Calculated properties

According to r²SCAN+U, Ni₂K₅O₄F (P4/nmm, no. 129) has an atomic volume of 19.5 Å³ per atom.
According to r²SCAN+rVV10, CuHg2GaTe4 (I-42m) (temperature: 300) has a 4ph share of heat-carrying phonon scattering at room temperature in vdW-corrected r2SCAN of 30 % and a r2SCAN BTE mean free path Λ_50 at 50% thermal conductivity accumulation at room temperature of 12.7 nm.
According to DFT-r2SCAN, CuAlGe2P4 (I-4) has a ρ_calc of 3.84 g/cm^3, a formation energy with respect to competing phases of -5 meV/atom and an E_coh of 3.90 eV per atom.
According to HSE06+D3, NOBF₄ (P2₁2₁2₁, no. 19) has a formation energy per atom of -2.00 eV per atom.
At the DFT-r2SCAN level, Pd2Te (Pnma) shows a formation energy per atom of -0.31 eV per atom.
At the r²SCAN+rVV10 level, PdSrBaO₃ (Fddd, no. 70) shows an atomic volume of 16.1 Å³ per atom.
At the r²SCAN+U level, Bi3FeO6 (Cmc21) shows an atomic volume of 15.4 Å³ per atom.
According to phonons alone in r²SCAN, at 300 K, AlPtLi₂ (F4̄3m, no. 216) has an electron λ_mfp (300 K, r2SCAN) of 12.9 nm.
According to DFT-HSE06, Co₂TeO₃F₂ (Pnma, no. 62) (remark: without scattering by spins) has an aa component of the lattice thermal conductivity tensor at room temperature (phonon Boltzmann equation, DFT-HSE06) of 2.80 W/m·K, a HSE06 phonon thermal conductivity in the b direction at room temperature from Boltzmann transport theory of 4.64 W/m·K, a component of the lattice thermal conductivity tensor along c at room temperature (DFT-HSE06, BTE) of 2.57 W/m·K, a mean lattice contribution to the thermal conductivity at room temperature with all elements monoisotopic (Boltzmann equation, HSE06) of 3.36 W/m·K and a lattice thermal conductivity along the most conductive direction at room temperature from the Boltzmann transport equation with HSE06 of 4.64 W/m·K.
According to DFT-r2SCAN, the (011̄2) face of BiKO₃ (R3̄c, no. 167) (remark: may be polar) has a surface energy σ of 0.64 J m⁻².
At the r²SCAN+rVV10 level, CdMg₃Se₄ (P4̄3m, no. 215) shows a magnetic moment per atom of 0.00 μB/atom.
According to DD-r²SCANH with spin-orbit coupling, GaSiAsSe (R3m, no. 160) has an E_g^dir − E_g (DD-r2SCANH) of 0.77 eV.
According to DFT-r2SCAN, the (101̄4) face of TiMnBi₂O₆ (R3, no. 146) has a surface energy σ of 0.88 J m⁻².
At the r²SCAN, of the electrons alone, at long wavelengths level, alpha-quartz SiO₂ shows a birefringence Δn of 0.009 and an optical index n of 1.543. Measurements on it find a size of the birefringence of 0.009 (quartz (amethyst), single crystal) and a refractive index of 1.55 (quartz, average index).
At the Boltzmann equation in PET-MAD, on a structure that the potential relaxed and DFT didn't level, CuPd3O4 (Pmna) (temperature: 300) shows a relative coherence contribution to the lattice thermal conductivity at room temperature (BTE, machine-learned potential) of 0.92 %, a relative weight of the four-phonon channel in the scattering of phonons that carry heat, from MLIP-based Boltzmann transport at room temperature of 7.5 %, a thermal-conductivity-weighted median phonon mean free path at room temperature from the BTE with a machine-learning interatomic potential of 108.3 nm, a 300 K lattice thermal conductivity (LTC) along a from the Peierls–Boltzmann equation using a machine-learned potential of 38.65 W/m·K, a MLIP-BTE κ_l ∥ b at room temperature of 31.31 W/m·K and a MLIP-based BTE lattice thermal conductivity along c at room temperature of 40.79 W/m·K.
According to r²SCAN+rVV10, Cu2HgSiTe3Se (Cm) has an atomic volume of 26.2 Å³ per atom.
At the DFT-r2SCAN level, LiZnGa (Pnma) shows a magnetic moment per atom of 0.00 μB/atom.
At the harmonic phonons (r²SCAN+U, with PBEsol+U's Born charges) level, fayalite (Fe₂SiO₄) (element: Fe) shows a lowest q = 0 optical phonon wavenumber at the r2SCAN+U level (negative for an unstable mode) of 40 cm^-1, an ω_max(Γ) (r2SCAN+U, no LO-TO splitting) of 947 cm^-1, a min ω_ph(q) over cell-doubling q (r2SCAN+U, < 0 if imaginary) of 32 cm^-1, a r2SCAN+U most negative phonon frequency (0 if no imaginary modes) of 0 cm^-1, a maximum phonon frequency ω_max calculated with r²SCAN+U of 1009 cm^-1 and an average phonon frequency (r2SCAN+U) of 409 cm^-1. Measurements on it find a highest zone-centre phonon of 947 cm⁻¹ (293 K, polarized Raman spectroscopy).
According to a model fitted to full electron-phonon transport (PBEsol, on bands fitted to HSE06's), SnHfO₃ (R3̄, no. 148) (carriers: holes) has a maximum p-type power factor (direction-averaged, from a model fitted to full matrix elements) of 3.8 μW/(cm K²).
At the DFT-r2SCAN level, the (121) face of CoCaO₃ (Pnma, no. 62) shows a surface energy σ of 0.83 J m⁻².
At the r²SCAN+rVV10 level, Zn₄Sb₃Te (I4̄2m, no. 121) shows a plasma energy (minimum over polarisation directions) of 3.70 eV, an intermediate-to-maximum principal plasma frequency ratio of 1, a solar absorption efficiency of a flat surface of 42 %, a visible light transmittance of a film 10 nm thick of 79 %, a localised surface plasmon Q factor (−ε_1/ε_2) for 633 nm light of 1.35 and a power reflection coefficient at 633 nm of 61 %.
At the r²SCAN+rVV10 level, Ga₄GeN₅ (I4̄, no. 82) shows a spectral width of the transparent region above the lowest plasmon frequency of 3.00 eV, a spectral bandwidth of optical hyperbolicity of 0.00 eV, a CIELAB chroma of 24, a CIELAB lightness of 22, a CIE a* of 0.00 and a colour coordinate b* of -24.
According to HSE06+D3, WMo3Se2S6 (P-6m2) has a magnetic moment per atom of 0.00 μB/atom.
At the r²SCAN+U level, WFeZn₂O₆ (P1, no. 1) shows a largest atom-resolved magnetic moment of 3.41 μ_B, a saturation magnetisation μ_0M_s of 0.00 T and a ferromagnetic stabilization energy relative to the lowest competing magnetic order of -4 meV per magnetic atom.
According to DFT-r2SCAN, Rh3GaPb2 (P6/mmm) has an atomic volume of 19.8 Å³ per atom.
According to r²SCAN+U, Ta₂MnO₆ (P4₂/mnm, no. 136) has an atomic volume of 11.8 Å³ per atom. Measurements on Ta2MnO6 (Pbcn) find a volume of 11.71 Å³/atom (diffraction).
At the r²SCAN+U level, Cu₂Sr₃O₅ (Immm, no. 71) shows a magnetic moment per atom of 0.00 μB/atom.
According to DFT-r2SCAN, BeAlAsTe (Pmn21) has an atomic volume of 22.8 Å³ per atom.
According to DFT-r2SCAN, layered perovskite Ti₂La₂O₇ (P2₁, no. 4) has a G of 69 GPa and a Young's modulus (Y) of 179 GPa.
At the r²SCAN+D4 level, Al₄O₁₁As₂ (P1̄, no. 2) shows a magnetic moment per atom of 0.00 μB/atom.
According to BEEF-vdW, BiNdNa₃ (P4/nmm, no. 129) (remark: 4f moments left out) has a magnetic moment per atom of 0.00 μB/atom.
At the DFT-HSE06 level, TaLuBa₂S₆ (P2₁/c, no. 14) shows an atomic volume of 24.8 Å³ per atom.